CoPdNi4 (P3m1)
functional: HISS
remark: doubtful: the cell isn't fully relaxed
magnetic moment: 1.03 Bohr magnetons per atom

hafnium zirconium boride (HfZrB4) (No. 71), at the lattice parameters of HfTaB4
functional: DFT-HSE06
DOS near EF (about ±0.2 eV): 0.086 states/eV per atom

lithium copper titanium sulfide (LiCu3TiS4) (No. 215)
functional: HLE17
hole effective mass (harmonic mean over directions): 1.002 m₀

Cs2MoF5 (P4/mmm)
functional: PBEsol+SOC
remark: not the ground state
maximum spin magnetic moment on a single atom: 2.493 μB
maximum absolute site-resolved orbital moment m_orb: 0.069 μB

SrLaAgSeTe2 (No. 63)
functional: PET-OMat-S (machine-learned potential)
remark: without LO-TO splitting
highest optical phonon frequency at Γ: 146 cm^-1

tungsten ruthenium silicide (WRu5Si4) (No. 123)
functional: DFT-PBEsol
stiffness matrix element C44: 92.54 GPa
ν_VRH: 0.313
longitudinal acoustic velocity (polycrystalline average): 6.599 km s⁻¹
isotropic aggregate VS: 3.443 km s⁻¹
Debye temperature from elastic wave velocities: 491.3 K

intermetallic Mg2PtPd (No. 139)
functional: WC
formation energy from the elements: -0.78 eV/atom

silver gold tin antimonide (AgAu3SnSb) (No. 25)
functional: PET-MAD-S 1.6 (machine-learned potential)
volume: 20.6 Å³ per atom

scandium copper sulfide (ScCuS2) (No. 113)
functional: RS-DDH
calculated lowest direct bandgap: 1.653 eV
observed: ScCuS2 (P3m1): smallest direct gap = 2.3 eV (optical absorption)

intermetallic TiMo7 (No. 229)
functional: MACE-MPA-0 (machine-learned potential)
volume: 15.8 Å³ per atom

In3GaAsPSb2 (No. 8), (001) in-plane biaxial strain of -1.5%
functional: HISS
calculated bandgap: 0.51 eV

intermetallic Mg3Rh2CuIn3 (No. 189)
functional: PET-OMat-S (machine-learned potential)
volume: 18.0 Å³ per atom

intermetallic Sc2ZnIn (No. 225)
functional: SOGGA
volume: 19.8 Å³ per atom

orthorhombic copper metagermanate, uniaxial strain ε = -1% along [010]
functional: rVV10
remark: not the ground state
frequency of the lowest Γ-point optical mode (negative values denote imaginary frequencies): 58.77 cm^-1

lanthanum silver fluoride (La2AgF8) (No. 12)
functional: DFT-PBEsol
bulk modulus K: 37 GPa

intermetallic PtAu3 (No. 221), at the lattice parameters of PtPd3
functional: DFT (LDA)
remark: without LO-TO splitting
highest optical phonon frequency at Γ: 241 cm^-1

intermetallic PtCuNi2 (No. 123)
functional: PBEsol+DMFT
largest long-lived d-shell local moment in the paramagnetic state: 0.354 μB
largest instantaneous d-shell magnetic moment: 1.040 μB
quasiparticle mass enhancement factor m*/mb: 2.001

intermetallic IrCuAl2 (No. 123)
functional: DFT-PBEsol
theoretical density: 9.780 g cm⁻³
average nearest-neighbor distance: 2.568 Å
a: 2.965 Å
lattice parameter c: 5.981 Å
Ir-site bond length averaged over the 12 nearest neighbours: 2.715 Å

cadmium zinc indium oxide (CdZn2In2O6) (No. 160)
functional: SevenNet-0 (machine-learned potential)
bulk modulus K: 127 GPa

intermetallic ZrNbAl (No. 194)
functional: TM
formation energy from the elements: -0.33 eV/atom

mercury(II) telluride (No. 216), under biaxial strain of +1.5% in the (110) plane, other dimensions fixed
functional: PBEsol+SOC
strain energy per atom: 4.257 meV atom⁻¹
mean in-plane stress σ∥ (positive = tensile): 1.345 GPa

scandium zirconium tin nitride (ScZrSnN) (No. 164)
functional: DFT-r2SCAN
volume: 17.1 Å³ per atom

Cd3Zn2Se3STe (No. 8)
functional: CHGNet 0.3.0+D3(BJ) (machine-learned potential)
volume: 26.3 Å³ per atom

BeCdSi2As4 (No. 82), uniaxial strain ε = -2.25% along [001]
functional: TASK
calculated lowest direct bandgap: 1.992 eV

hafnium tantalum niobium carbide (Hf2TaNbC4) (No. 25)
functional: MACE-MPA-0 (machine-learned potential)
volume: 11.9 Å³ per atom

lanthanum platinum arsenide (LaPtAs) (No. 187)
functional: DFT-PBEsol
volume: 21.9 Å³ per atom

aluminum bismuth oxide (AlBiO3) (No. 12), (001) in-plane biaxial strain of -1%
functional: DFT-HSE06
calculated bandgap: 3.71 eV

Ba2CdB2O6 (C2/m), +3% uniaxial strain along [010], other dimensions held
functional: DFT-PBEsol
strain energy per atom: 7.438 meV atom⁻¹
uniaxial tensile stress (negative in compression): 5.724 GPa

Zn2SeS (P-4m2), 3 + 3 superlattice
functional: DFT-PBEsol
volume: 20.7 Å³ per atom

HfSn2Se5Te (No. 8)
functional: optB86b-vdW
DOS near EF (about ±0.2 eV): 0.247 states/eV per atom

intermetallic Ca4Pd4ZnAg (No. 12)
functional: PET-OMat-S (machine-learned potential)
formation energy from the elements: -0.66 eV/atom

InN (F-43m), at 7.5 GPa
functional: LAK
calculated bandgap: 0.24 eV
observed: InN (zincblende, F-43m) at ambient pressure: band gap = 0.61 eV (direct)